Computed values

As measured, TaGaO4 (P2/c) has a band gap of 4.61 eV (powder, diffuse reflectance). We ran HISS+SOC on wolframite-type TaGaO4 and found that its calculated VBM–CBM gap is 6.1 eV. When Ni12Pt2FeMn (P4/mmm) is calculated with DFT (r2SCAN), the near-Fermi-level density of states (DOS, window half-width ≈ 0.4 eV) is 0.951 states/eV per atom and the maximum site-projected spin moment is 3.660 μB. We ran DFT-LDA on a neutral missing O atom (3-fold site) in ReIn6O12 (R-3) (calculated in a cell of 38 atoms) (remark: doubtful: the moment doesn't fit the electron count, so bands are partly filled on this k-mesh) and found that its total spin magnetic moment of the cell is 3.779 μB and its maximum site-projected spin moment is 1.873 μB. When neutral antisite Sc on the Y sublattice (site 1 of 2) in ordered YSc0.5Al0.5N2 (I-4) (calculated in a cell of 40 atoms) is calculated with DFT (r2SCAN), the calculated widest DOS gap near the Fermi level EF is 2.593 eV and the calculated ε(lowest unoccupied) − ε(highest occupied) is 2.593 eV.